Computed values

r²SCAN predicts that ZnSnO2 (Pnnm, No. 58) has a volume of 17.7 Å³/atom.
r²SCAN predicts that the (101) surface plane of B4AsP3 (I-42m, No. 121) (remark: may be polar) has a surface energy of 2.19 J/m2.
r²SCAN+rVV10 predicts that Al2Se3 (Cc) has a computed band gap of 2.52 eV. Experimentally, Al2Se3 (Cc) has a band gap of 3.1 eV.
r²SCAN gives KRuO4 (I41/a) a bulk modulus of 26 GPa.
r²SCANh predicts that ZnAl31As31Po (R3m, No. 160) has a computed band gap of 2.09 eV.
r²SCAN+rVV10 predicts that CuNbF8 (P-1) has a shear modulus of 19 GPa and a Young's modulus of 45 GPa.
r²SCAN+rVV10 gives Li3Zn4In2AlS10 (P1, No. 1) a magnetic moment of 0.00 μB/atom.
r²SCAN gives Ta2S (P4/nmm, No. 129) a magnetic moment of 0.00 μB/atom.
PBE0 predicts that Ac2SiO5 (P21/c) has a volume of 16.0 Å³/atom.
r²SCAN+rVV10 predicts that CdBi2 (Pnnm, No. 58) has a volume of 30.5 Å³/atom.
r²SCAN+rVV10 gives RbLaSe2 (R-3m, No. 166) a density of 4.72 g/cm³, an energy above competing phases of -141 meV/atom and a cohesive energy of 4.70 eV/atom.
r²SCAN+D4 gives Bi2Ge3Te6 (R-3m, No. 166) a mean surface energy of the equilibrium shape of 0.23 J/m², a share of the equilibrium shape on its main form of face of 52 %, a flatness of the equilibrium shape of 2.62, an elongation of the equilibrium shape of 1, a sphericity of the equilibrium shape of 0.78 and a formation energy of a 5 nm particle of -0.056 eV per atom.
the study of a defect (r²SCAN+rVV10, against HSE06's band edges) predicts that H_i in Sn2TeS (P21/m, No. 11) has a defect's formation energy in mid-gap, under the growth that favours it of 1.59 eV.
r²SCAN predicts that KGa2W6N9 (P-6, No. 174) has a density of 10.66 g/cm³, a cohesive energy of 5.86 eV/atom and a states at Fermi level of 0.167 per eV per atom.
r²SCAN+rVV10 predicts that the (100) surface of Ba2AgInTe3 (Cmce) (remark: perhaps lowered by a distortion) has a surface energy of 0.38 J/m2.
r²SCAN gives the (10-10) surface of Sc2PN (P63/mmc) a work function of 4.31 eV.
HSE06 gives K2CaSi4O10 (P-1, No. 2) a computed band gap of 6.28 eV.
PBEsol gives a neutral N vacancy in BaHfN2 (P4/nmm) (N-rich) a formation energy of 2.96 eV.
r²SCAN predicts that GeSi6C7 (P63, No. 173) has a magnetic moment of 0.00 μB/atom.
r²SCAN gives K16Hg5Te8 (P4/mmm, No. 123) a volume of 38.9 Å³/atom.
r²SCAN predicts that Mg2CuZn3 (R-3m, No. 166) (slab: large) has an adsorption energy of H by r2SCAN of -0.20 eV, an adsorption energy of CH3 by r2SCAN of 0.69 eV and an adsorption energy of H less that of CH3 by r2SCAN of -0.89 eV.
r²SCAN+rVV10 gives Li2PbTeO6 (C2, No. 5) a magnetic moment of 0.00 μB/atom.
PBEsol gives Ir6Pt2B8IBr2 (P-1, No. 2) a magnetic moment of 0.00 μB/atom.
r²SCAN predicts that Zr6GeTa2O18 (C2/c) has a shear modulus of 78 GPa and a Young's modulus of 203 GPa.
HSE06 with spin-orbit coupling gives MgHgTe2 (Pmc21, No. 26) a computed band gap of 1.22 eV.
HSE06 gives La2BeO4 (P-6m2, No. 187) a computed band gap of 3.47 eV.
r²SCAN+rVV10 gives Hf12Be4PbSi8Te4 (C2/m, No. 12) a bulk modulus of 92 GPa.
PBEsol predicts that ScZr5GeN2Te (Pmmn, No. 59) has a formation energy of -1.28 eV/atom.
r²SCAN+rVV10 gives CdZnSeS (Pmc21, No. 26) a bulk modulus of 65 GPa.
r²SCAN predicts that the (211) surface plane of Ni7O8 (Fm-3m, No. 225) has an ionization potential of 5.12 eV.
r²SCAN predicts that Sc7Co8Sn7 (R3, No. 146) has a density of 6.41 g/cm³, an energy above competing phases of 84 meV/atom, a cohesive energy of 4.41 eV/atom and a states at Fermi level of 0.54 per eV per atom.
r²SCAN predicts that KTaSi2O7 (P4/mbm, No. 127) has a volume of 13.9 Å³/atom.